Computed values

Br5 K1 Na4 (Immm) was studied in HISS+SOC, where its theoretical band gap equals 5.63 eV.
Al2 Cu1 Ru1 (P4/mmm) was studied in GGA-PBEsol, where its lowest optical phonon at the zone centre (negative if imaginary) equals 145.2 cm⁻¹.
Ge1 Rh5 (C2/m) (-3% biaxial strain in the (001) plane) was studied in r²SCAN, where its volume equals 13.3 Å³ per atom.
When AgSbTe2 (P4/mmm) is measured, the volume is 27.91 Å³/atom (293 K, diffraction). silver antimony telluride (Amm2) was studied in r²SCAN, where its volume equals 28.0 Å³ per atom.
Cl5 In1 Mg1 (Immm) was studied in HSE, where its theoretical band gap equals 3.50 eV.
Within GGA-PBEsol, Co3 Fe5 Ni1 Pd1 (Cm) (-0.75% uniaxial strain along [010]) is found to have a volume of 11.4 Å³ per atom.
Mn3N (P6322) (-0.8% biaxial strain in the (10-10) plane) was studied in SevenNet-l3i5 (machine-learned potential), where its volume equals 10.4 Å³ per atom.
Ba1 Pd2 Sb2 Zr1 (P3̄m1) was studied in MS-PBEl, where its volume equals 24.8 Å³ per atom.
Within GGA-PBEsol, ferroelectric lithium tantalate (R3c) (+3.38% shear strain between [0001] and [11-20]) (remark: doubtful) is found to have a hole mass (harmonic mean over directions) of 1.923 m_e.
Within PET-OMat-S (machine-learned potential), Au3 La4 Pb1 (Pmm2) is found to have a formation energy of -0.75 eV per atom.
Al5 Ru1 (P3̄m1) was studied in WC, where its density of states within about 0.2 eV of the Fermi level equals 0.462 states/eV per atom.
S3 Se4 Zn7 (Imm2) (+1% biaxial strain in the (001) plane) was studied in HSE, where its theoretical band gap equals 2.58 eV.
Hf7 O16 Pb2 (R3̄) (+5.4% shear strain between [1-100] and [0001]) was studied in HSE, where its theoretical smallest direct gap equals 4.823 eV, its energy relative to the unstrained cell equals 11.42 meV/atom and its shear stress equals 5.408 GPa.
Within HSE06+D3, Bi3 Sb1 Se1 Te5 (R3m) (+3% biaxial strain in the (0001) plane, other dimensions held) is found to have a mean distance to the nearest neighbour of 3.055 Å, a shortest distance from Te to its first shell of neighbours of 3.023 Å and a longest distance from Te to its first shell of neighbours of 3.277 Å.
As1 Ga2 P3 Sb2 (P3m1) was studied in DFT-LDA, where its density of states within about 0.2 eV of the Fermi level equals 0.350 states/eV per atom.
Na2 Sb1 Sc1 Te4 (P2/m) was studied in GGA-PBEsol, where its transverse speed of sound in a polycrystal equals 1.952 km/s and its elastic Debye temperature equals 208.8 K.
Na2 P2 Th1 (P3̄m1) was studied in MACE-MPA-0 (machine-learned potential), where its lowest optical phonon at the zone centre (negative if imaginary) equals 127.9 cm⁻¹.
Co1 Fe1 Sc2 (P4/mmm) was studied in rMS-RPBEl (remark: doubtful: the run may have ended in a false, metastable or unconverged electronic or spin state), where its magnetic moment equals 0.02 μB per atom.
Within WC, Cl6 Cu1 Na2 Sn1 (R3) (at 1 GPa) is found to have a density of states within about 0.2 eV of the Fermi level of 0.213 states/eV per atom.
Hf1 O5 Pb1 Si1 (C2/c) (+0.75% biaxial strain in the (100) plane) was studied in HSE, where its theoretical smallest direct gap equals 4.914 eV and its hole mass (harmonic mean over directions) equals 1.208 m_e.
Within SCAN+rVV10, Al5GaP5As (Pmm2) is found to have an electron effective mass of 0.32 electron masses.
Al1 Ge1 Sb1 (P3̄m1) was studied in LAK, where its density of states within about 0.2 eV of the Fermi level equals 0.055 states/eV per atom.
Within r²SCAN+rVV10, Fe2 Ge3 La2 Si1 (Pm) is found to have a density of states within about 0.4 eV of the Fermi level of 0.525 states/eV per atom.
Within GGA-PBEsol, LaAu2GeSb (P4/nmm) is found to have a density of states within about 0.2 eV of the Fermi level of 0.329 states/eV per atom.
Within HSE, Al4 Cd1 Co1 O8 (F4̄3m) is found to have a theoretical band gap of 4.48 eV.
In the lab, ZnWO4 (P2/c) shows a volume of 11.07 Å³/atom (293 K, diffraction). monoclinic zinc tungstate was studied in r²SCAN, where its volume equals 10.9 Å³ per atom.
MnPt15 (Pm-3m) was studied in r²SCAN, where its density of states within about 0.4 eV of the Fermi level equals 0.900 states/eV per atom, its spin polarisation near the Fermi level equals 4.11 % and its largest spin moment on one atom equals 4.054 μB.
As measured, GaS (GaS type, P63/mmc) at ambient pressure has a = 3.585 Å. As measured, GaS (P63/mmc) at ambient pressure has a density of 3.86 g/cm³ (298 K). Within HSE06+D3, 2H-gallium(II) sulfide (at 1 GPa) is found to have a lattice constant a of 3.568 Å, a lattice constant c of 15.38 Å, a density of 3.987 g/cm³, a mean distance to the nearest neighbour of 2.320 Å, a shortest distance from S to its first shell of neighbours of 2.320 Å and a longest distance from S to its first shell of neighbours of 2.320 Å.
Within HSE06+D3(BJ), C₁₀H₆Ga₂F₄N₄ (C2/m) (+3% uniaxial strain along [001], other dimensions held) is found to have a theoretical band gap of 4.99 eV.
Within MACE-MPA-0 (machine-learned potential), MoCo3Si4 (R3) (+3% biaxial strain in the (10-10) plane) is found to have an energy relative to the unstrained cell of 23.05 meV/atom and a mean in-plane stress, positive in tension of 9.895 GPa.
Within r²SCAN+SOC, Ga2 In1 (I4/mmm) (+2% biaxial strain in the (001) plane) (remark: doubtful: the k-mesh, or the interpolation on it, may be too coarse) is found to have an energy relative to the unstrained cell of 5.434 meV/atom and a mean in-plane stress, positive in tension of 1.652 GPa.
O8 S2 Sn1 (C2/m) was studied in DD-RSH-CAM, where its theoretical smallest direct gap equals 7.446 eV.